First-principles data

PET-OMat-S (machine-learned potential) predicts that Hf2Zr5N7 (hafnium zirconium nitride) (#12) (C2/m order with 38% unlike pairs) has a volume of 12.0 Å³/atom.
DFT (r2SCAN) predicts that Ge3SiO8 (#65) (+0.5% biaxial strain in the (100) plane) has a volume of 9.0 Å³/atom.
PET-OMAD-S+D3(BJ) (machine-learned potential) gives Sr2TiZrO6 (strontium titanium zirconium oxide) (#123) a volume of 12.7 Å³/atom.
As measured, LiAg (Pm-3m) has a volume of 15.90 Å³/atom (diffraction). DFT (PBE) gives CsCl-type LiAg (Pm-3m) a volume of 15.9 Å³/atom.
EAM (force field) predicts that WMo3 (P4/mmm) (-0.75% biaxial strain in the (001) plane) has a volume of 15.6 Å³/atom.
DFT (PBE) predicts that intermetallic RuAl2 (#139) (-1% uniaxial strain along [100]) has a volume of 14.0 Å³/atom.
EAM (force field) gives intermetallic PtCu3Al4 (#123) (remark: doubtful: it relaxed to a cell whose proportions differ from the given one's by over 8%) a volume of 14.8 Å³/atom.
DFT (PBEsol) predicts that Ag2NiAl (P3m1) (at 2.5 GPa) has a volume of 14.4 Å³/atom.
DFT (r2SCAN) gives Ge4S2SeTe (#119) (at 8 GPa) a volume of 20.0 Å³/atom.
DFT (PBE) gives Sr2RuBiO6 (strontium ruthenium bismuth oxide) (#123) (remark: doubtful) a volume of 15.1 Å³/atom.
DFT (PBEsol) predicts that In6P3As2Sb (#115) (at 6 GPa) has a volume of 25.4 Å³/atom.
When Mn (I-43m) at ambient pressure is measured, the volume is 12.20 Å³/atom (diffraction). DFT (PBEsol) gives hexagonal close-packed elemental manganese (at 6 GPa) a volume of 10.1 Å³/atom.